CdSnGeZnO4 in Pm by DFT-PBEsol (remark: doubtful) -> ε(0) 22
ordered ZnAl$_{1.5}$In$_{0.5}$O$_4$ in R-3m, no. 166 by DFT (r2SCAN) -> ε(0) 10
BaMgAsBr in P4/nmm, no. 129, +1% biaxial strain in the (110) plane by DFT-PBEsol -> ε(0) 18
Na2HOCl in P21/m by DFT (r2SCAN) -> ε(0) 6
MgTiF$_6$ in Fm-3m, no. 225 by r²SCAN+D3(BJ) -> ε(0) 6
CuScCl$_4$ in I-4, no. 82 by DFT (r2SCAN) -> ε(0) 5
ordered Sc$_{0.4}$In$_{0.4}$Al$_{0.2}$N in R3m, no. 160 by DFT-PBEsol -> ε(0) 38
rhombohedral Cs2RbInF6 in R-3 by DFT-PBEsol -> ε(0) 10
ordered Ba$_{0.25}$Sr$_{0.75}$S in P4/mmm, no. 123 by DFT-PBEsol -> ε(0) 13
MgGeO$_3$ in C2/m, no. 12 by DFT-PBEsol -> ε(0) 9; vs observed: MgGeO3 (Pbca): static permittivity 6.8 (polycrystal, microwave dielectric measurement)
MgHgS2 in I-42d by DFT-PBEsol (remark: doubtful) -> ε(0) 12
rhombohedral KNbO$_3$, +3% shear strain between [11-20] and [1-100] by DFT (r2SCAN) (remark: doubtful: two programs disagree under PBEsol) -> ε(0) 38; vs observed: unstrained KNbO3 (Amm2): static permittivity 700 (293 K, approximate value)
KBrCl2 in R-3m, +1.5% shear strain between [1-100] and [0001] by DFT-PBEsol -> ε(0) 6
CsAuF$_6$ in R-3, no. 148 by r²SCAN+D3(BJ)-ATM -> ε(0) 4
ordered KAlSe$_{1.5}$Te$_{0.5}$ in C2, no. 5 by DFT-PBEsol -> ε(0) 10
Be2CdZn3Se6 in P3m1 by DFT (r2SCAN) -> ε(0) 9